Simulation summary

According to HSEsol, Bi24HfGeO40 in P23, cubic has a computed band gap including spin-orbit coupling of 3.16 eV, a mass density of 9.49 g/cm³ and an energy above the lowest-energy combination of other phases of 16 meV atom⁻¹.
At the r²SCAN level, the (100) surface plane of pyrite-type iron ditelluride (slab: large) shows a ΔE_O* (r2SCAN) of 1.43 eV.
According to r2SCAN+D4, niobium ditelluride in P6_3/mmc, hexagonal has a volume per atom of 28 Å³ per atom. When NbTe2 (C2/m) is measured, the volume is 26.20 Å³/atom (diffraction).
At the GGA-PBEsol level, the (331) surface of Bi2Os2O7 in Fd-3m shows a surface energy of 1.0 J m⁻².